Simulation summary

Task: estimate the GGA-PBEsol result for Mg$_2$Cu$_5$O$_7$ in #44.
Answer: volume 11.3 Å³/atom

Task: estimate the GGA-PBEsol result for AgCu in P4/mmm (-1% uniaxial strain along [100]).
Answer: volume 14.0 Å³/atom

Q: What does optB88-vdW give for RbKHgTe in #216?
A: The volume is 36.7 Å³/atom.

Q: What does GGA-PBEsol give for GeO2 in Pnma?
A: The volume is 10.2 Å³/atom.
As measured, GeO2 (P42/mnm) has a volume of 9.22 Å³/atom (diffraction).

Q: What does MACE-MPA-0 (machine-learned potential) give for Y2NiGa in P4/mmm?
A: The volume is 21.4 Å³/atom.

Task: estimate the r²SCAN+D3(BJ) result for XeCl$_4$ in #87 (4 GPa).
Answer: volume 27.2 Å³/atom

Q: What does r2SCAN meta-GGA give for NbW$_2$AgAl$_5$ in #5 ((100) plane strained biaxially by +1%)?
A: The volume is 16.1 Å³/atom.

Q: What does MACE-MPA-0 (machine-learned potential) give for Re$_3$Pb in #99?
A: The volume is 17.8 Å³/atom.

Task: estimate the GGA-PBEsol result for Cs4Se2TeS3 in Cc (P1 order with 38% unlike pairs).
Answer: volume 35.4 Å³/atom

Task: estimate the GGA-PBEsol result for Sc$_3$CoIn$_3$Ge$_2$ in #189.
Answer: volume 18.7 Å³/atom

Q: What does GGA-PBEsol give for LaAlSe$_2$ in #8?
A: The volume is 23.9 Å³/atom.

Q: What does rVV10 give for CO2-III in Cmce (at 8 GPa)?
A: The volume is 10.4 Å³/atom.
Experimentally, CO2 (Pa-3) at ambient pressure has a volume of 14.82 Å³/atom (150 K, diffraction).

Task: estimate the GGA-PBEsol result for CsNa2SbSe4 in I-42m (-0.8% uniaxial strain along [100]).
Answer: volume 32.8 Å³/atom

Task: estimate the SevenNet-l3i5 (machine-learned potential) result for Ag$_8$Li in #164.
Answer: volume 17.8 Å³/atom

Q: What does GGA-PBEsol give for isoferroplatinum (FePt$_3$) ((001) plane strained biaxially by +0.8%) (remark: not the ground state)?
A: The volume is 14.4 Å³/atom.
In the lab, unstrained FePt3 (Pm-3m) shows a volume of 14.42 Å³/atom (diffraction).

Q: What does GGA-PBEsol give for rutile VO2 in P42/mnm (-3% uniaxial strain along [110])?
A: The volume is 9.5 Å³/atom.
Experiment gives unstrained VO2 (P42/mnm) a volume of 9.77 Å³/atom (diffraction).